CeCu2Ge2 in I4/mmm, +1.5% biaxial strain in the (001) plane by DFT-PBE → magnetic moment 0.12 μ_B/atom
CuCr2Se4 in Fd-3m by SCAN → magnetic moment 0.76 μ_B/atom [experiment: net moment 0.719 μB/atom (give or take 0.13, at 4.2 K, by magnetisation measurement)]
GaInSc2Se6 in P-6m2, no. 187 by MACE-MPA-0 (machine-learned potential) → bulk elastic modulus 55 GPa
ScMn2Sb2 in P-3m1, -1.2% biaxial strain in the (0001) plane by PW91 → magnetic moment 0.00 μ_B/atom
AlCuLa4O8 in C2/m, no. 12 by DFT-PBEsol → shortest Al–X distance (X in the first shell) 1.830 Å, maximum first-shell Al–neighbour separation r_max 1.830 Å
CoRuH3 in Cmcm, no. 63, on the lattice of ZrCoH3 by revPBE → density of states within about 0.2 eV of the Fermi energy 0.642 states/eV per atom, spin polarisation near the Fermi level -60.58 %, maximum site-projected spin moment 1.697 Bohr magnetons
Sn4NbSc in F222, no. 22, +2% biaxial strain in the (010) plane by PET-OMat-S (machine-learned potential) → V/N 23.1 Å³/atom
Bi2Ni2BaO in P4/mmm, no. 123 by DFT-PBE (remark: doubtful) → theoretical density 8.926 g cm⁻³, average nearest-neighbor distance 2.560 Å, cell parameter a 4.433 Å, c 6.519 Å, mean bond length between the Ni site and its 2 nearest neighbours 2.217 Å
HfCo2Si2 in I4/mmm, no. 139, at 12 GPa by DFT-PBE → cell parameter a 3.664 Å, c 9.478 Å, theoretical density 9.202 g cm⁻³, average nearest-neighbor distance 2.332 Å, shortest Hf–X distance (X in the first shell) 2.830 Å, maximum first-shell Hf–neighbour separation r_max 2.995 Å
ordered ZnSe0.6Te0.4 in Imm2, no. 44, +2% uniaxial strain along [001], other dimensions held by DFT-PBEsol → effective mass of electrons 0.08 m_e
LaScNb2O8 in C2 by DFT-PBEsol (remark: doubtful) → directional harmonic mean hole mass ⟨1/m_h*⟩⁻¹ 1.714 m_e
Si3Ge2Sn in Imm2, no. 44, -0.8% uniaxial strain along [100] by DFT-PBEsol → cell parameter a 4.031 Å, cell parameter along the b axis 3.998 Å, c 17.16 Å, theoretical density 4.181 g cm⁻³, average nearest-neighbor distance 2.431 Å, shortest Si–X distance (X in the first shell) 2.389 Å